Mg₂CdZnO₄ (magnesium cadmium zinc oxide) in P4/mmm | GGA-PBEsol | volume per atom: 11 Å3/atom
CsCl-type CaPd in Pm-3m | r²SCAN | density of states N(E) averaged over approximately E_F ± 0.2 eV: 0.349 states/eV per atom
ZrMoS₅ (zirconium molybdenum sulfide) in Pm, external pressure of 6 GPa | GGA-PBE (remark: doubtful) | density of states N(E) averaged over approximately E_F ± 0.2 eV: 0.175 states/eV per atom
BiAlO₃ (bismuth aluminum oxide) in I4/mcm | GGA-PBEsol | volumetric mass density: 8.835 g/cm³ | avg. NN distance r_NN: 2.011 Å | a-axis length: 5.293 Å | lattice parameter c: 7.620 Å | average Bi-site bond length (8 nearest neighbors): 2.545 Å [experiment: BiAlO3 (perovskite, R3c): density 8.201 g/cm³ (from unit-cell volume)]
SnSi₁₃ (tin silicide) in R3 | r²SCAN | volumetric mass density: 2.731 g/cm³ | avg. NN distance r_NN: 2.367 Å | a-axis length: 10.32 Å | lattice parameter c: 9.561 Å | average Sn-site bond length (4 nearest neighbors): 2.563 Å
bcc Fe | MEAM (force field) | volume per atom: 12 Å3/atom [experiment: volume 11.64 Å³/atom (10 K, diffraction)]
Ge₂O₈SiSn in P2/m | rigid-ion Morse (force field) | bulk elastic modulus: 271 GPa
diamond-cubic Ge in Fd-3m | r²SCAN | bulk elastic modulus: 71 GPa [experiment: bulk modulus 77 GPa (diamond cubic)]
CsGaS₂-mC16 in C2/c | GGA-PBE | shortest Ga nearest-neighbour distance: 2.325 Å | largest Ga–ligand distance in the first coordination shell: 2.326 Å
AgIn₂Sn₂ intermetallic in I4mm, (001) in-plane biaxial strain of -2.25% | r²SCAN (remark: doubtful: this method may have relaxed the cell to another structure than the given one) | volume per atom: 24 Å3/atom
CoAu2Ag in C2/m | revPBE | density of states N(E) averaged over approximately E_F ± 0.2 eV: 0.892 states/eV per atom | ⟨v_F⟩: 3.058 10⁵ m/s | spin polarisation near the Fermi level: -67.21 % | maximum site-projected spin moment: 1.810 Bohr magnetons
LaNdCuO₄ (lanthanum neodymium copper oxide) in I4mm, uniaxially strained by -1.6% along [110] | MACE-MPA-0 (machine-learned potential) | E_strain: 2.737 meV/atom | axial stress under uniaxial loading (tensile positive): -3.831 GPa
MgZnTe₂ (magnesium zinc telluride) in P4̄m2, (110) in-plane biaxial strain of +1.6% | GGA-PBE | strain perpendicular to the (110) plane: -1.960 %
O₆TeZn₃ in R3 | GGA-PBEsol | ΔE_f: -1.4 eV atom⁻¹
HfTa₃C₄ (hafnium tantalum carbide) in Pm3̄m, fixed Ta₃NbC₄ cell | PET-OMat-S (machine-learned potential) | Hill shear modulus: 193.4 GPa | VRH-averaged elastic modulus E: 482.0 GPa | second-order elastic constant C11: 681.0 GPa | second-order elastic constant C12: 134.8 GPa | second-order elastic constant C44: 153.0 GPa | polycrystalline Poisson's ratio ν (Hill average): 0.246
MnP-type NiSi in Pnma, (100) in-plane biaxial strain of -1.5% | PET-OMAD-S (machine-learned potential) | volume per atom: 12 Å3/atom [experiment: unstrained NiSi (Pnma): volume 12.10 Å³/atom (diffraction)]
Ba₂HfPbO₆ (barium hafnium lead oxide) in P4/mmm | GGA-PBEsol | CBM effective mass: 0.19 m₀
CoPtNi₂ intermetallic in Pmmm | SevenNet-0 (machine-learned potential) | volume per atom: 12 Å3/atom
bcc Nb | GGA-PBE | density of states N(E) averaged over approximately E_F ± 0.2 eV: 1.548 states/eV per atom | ⟨v_F⟩: 5.506 10⁵ m/s
rocksalt ClCs, uniaxially strained by +2% along [110], zero transverse strain | GW (G₀W₀@PBE) | theoretical lowest direct band-gap energy E_dir: 7.555 eV [experiment: unstrained ClCs (Pm-3m): band gap 8.3 eV]
BaNiSnTe₄ (barium nickel tin telluride) in I4̄ | GGA-PBE | density of states N(E) averaged over approximately E_F ± 0.2 eV: 0.421 states/eV per atom
wurtzite GaN in P6₃mc, (112̄0) biaxial strain, ε_∥ = +3%, ε_⊥ = 0 | GFN1-xTB (tight binding) | E_strain: 15.96 meV/atom | half-trace of the in-plane stress tensor (compression negative): 6.114 GPa
Al₂As₃Ga₄P₃ in P1, uniaxially strained by -2% along [010] | GFN1-xTB (tight binding) | volume per atom: 22 Å3/atom
Cu₂ScAlO₄ (copper scandium aluminum oxide) in P3̄m1 | GGA-PBE | lowest Γ-point phonon frequency excluding acoustic modes (imaginary reported as negative): 56.79 cm⁻¹ | direction-averaged optical dielectric constant: 5.713